First-principles data

| Compound | Space group | Theory | Remark | Mean atomic volume [Å³/atom] | observed |
|---|---|---|---|---|---|
| ReB4 | P63/mmc | DFT (r2SCAN) | - | 8.0 | - |
| LaIr3 | #166 | DFT (r2SCAN) | - | 18.5 | - |
| Sc5Sn3 | #193 | vdW-DF3-opt2 | - | 22.9 | volume 22.85 Å³/atom (diffraction) |
| bismuth oxyiodate | #29 | rVV10 | - | 15.4 | volume 14.96 Å³/atom (296 K, diffraction) |
| CsBi3Se5 | #62 | HSEsol | - | 32.0 | volume 32.86 Å³/atom (293 K, diffraction) |
| dicobalt silicide | #62 | vdW-DF3-opt2 | - | 10.4 | volume 10.89 Å³/atom (diffraction) |
| α-manganese(II,III) oxide | - | HSEsol | - | 10.9 | volume 11.22 Å³/atom (diffraction) |
| Pr3Ga3Ge2O10S3 | #190 | DFT (PBEsol) | - | 15.4 | - |
| delta-cesium lead iodide | #62 | rVV10 | - | 45.0 | volume 47.46 Å³/atom (295 K, diffraction) |
| CsCl-type TlBr | Pm-3m | revPBE | - | 36.0 | volume 31.52 Å³/atom (diffraction) |
| K3SmGa3B12S12I | P6322 | r²SCAN+D4 | - | 20.7 | volume 21.05 Å³/atom (293 K, diffraction) |
| fluorite-type strontium fluoride | - | optB88-vdW | - | 16.4 | volume 15.54 Å³/atom (diffraction) |
| Cd4As2I3 | Pa-3 | BLYP | - | 35.7 | volume 30.46 Å³/atom (diffraction) |
| NaV2O4 | #15 | DFT (PBEsol) | - | 11.2 | volume 11.58 Å³/atom (293 K, diffraction) |
| natalyite (NaVSi2O6) | - | revPBE+D3 | - | 10.7 | volume 10.67 Å³/atom (296 K, diffraction) |
| magnesium ferrite | #74 | DFT (PBE) | - | 10.6 | MgFe2O4 (P4122): volume 9.98 Å³/atom (diffraction) |
| BaMn2As2 | I4/mmm | PBE+D3 | - | 21.3 | - |
| Ba5Ta4O15 | P-3m1 | PBE0 | - | 14.3 | volume 14.29 Å³/atom (298 K, diffraction) |
| Bi12TiO20 | #197 | BEEF-vdW | - | 17.1 | volume 16.09 Å³/atom (293 K, diffraction) |
| Cs2SO4 | Pnma | SCAN | - | 20.0 | volume 20.00 Å³/atom (diffraction) |
| LaB4 | P4/mbm | AM05 | - | 10.9 | volume 11.21 Å³/atom (diffraction) |
| A15 Ti3Ir | #223 | DFT-LDA | - | 14.8 | volume 15.64 Å³/atom (diffraction) |
| MnNi | #123 | r²SCAN+D3 | - | 12.3 | volume 11.89 Å³/atom (diffraction) |
| full-Heusler Cu2MnIn | - | DFT (PBEsol) | - | 14.1 | volume 15.02 Å³/atom (diffraction) |
| zinc diarsenide | #14 | OFR2 | - | 22.8 | volume 23.29 Å³/atom (diffraction) |
| arsenic pentoxide | #19 | MS2 | - | 12.1 | volume 12.07 Å³/atom (diffraction) |
| ZrGeTe4 | Cmc21 | revPBE | it relaxed far from the starting structure | 44.8 | volume 29.04 Å³/atom (150 K, diffraction) |
| PtPb | #194 | HSEsol | - | 21.4 | volume 21.49 Å³/atom (diffraction) |
| SrHI3O9 | #14 | RPBE | it relaxed far from the starting structure | 18.1 | - |
| RbBO2 | R-3c | r²SCAN+D4 | - | 15.9 | volume 16.12 Å³/atom (293 K, diffraction) |
| hydrophilite (calcium chloride) | - | MACE-MPA-0 (a learned potential that was trained on PBE), at its own relaxed structure and not DFT's | in space group P4_2/mnm | 29.2 | volume 28.09 Å³/atom (diffraction) |
| perovskite europium titanate | #221 | DFT (r2SCAN) | - | 11.9 | volume 11.91 Å³/atom (diffraction) |